## A15 Zr$_3$Au
r2SCAN0 results
ΔE$_f$: -0.36 eV/atom

## tephroite (dimanganese silicate)
HSE06+D3 results
remark: D3 may have made this false
cell volume per atom: 11.4 Å^3/atom
lab value: volume = 11.62 Å³/atom (diffraction)

## zinc-blende boron monophosphide (F$\bar{4}$3m, cubic)
PBE results
unit-cell parameter a: 4.549 Å
lab value: a = 4.54 Å (zincblende, 298 K)

## SbSBr (antimony sulfide bromide) (Pnma, orthorhombic)
r²SCAN results
b-axis lattice constant: 3.976 Å
lab value: a = 8.178, b = 3.934, c = 9.7 Å (diffraction, on the paper's own axes)

## tetragonal scheelite BiVO4 (I41/a)
PBE results
unit-cell parameter a: 5.167 Å
lattice parameter c: 11.778 Å
lab value: a = 5.147, c = 11.722 Å (tetragonal scheelite type)

## B20 RuGe (P2$_1$3, cubic)
PBE results
unit-cell parameter a: 4.893 Å
lab value: a = 4.847 Å (X-ray diffraction)

## rock-salt lanthanum monosulphide (Fm$\bar{3}$m, cubic)
PET-OMat (a learned potential that was trained on PBE), at its own relaxed structure and not DFT's results
cell volume per atom: 25.4 Å^3/atom
lab value: volume = 24.24 Å³/atom (diffraction)

## B27-titanium monoboride
r2SCAN+D4 results
unit-cell parameter a: 6.082 Å
b-axis lattice constant: 3.041 Å
lattice parameter c: 4.541 Å
lab value: a = 6.12, b = 3.06, c = 4.56 Å (diffraction, on the paper's own axes)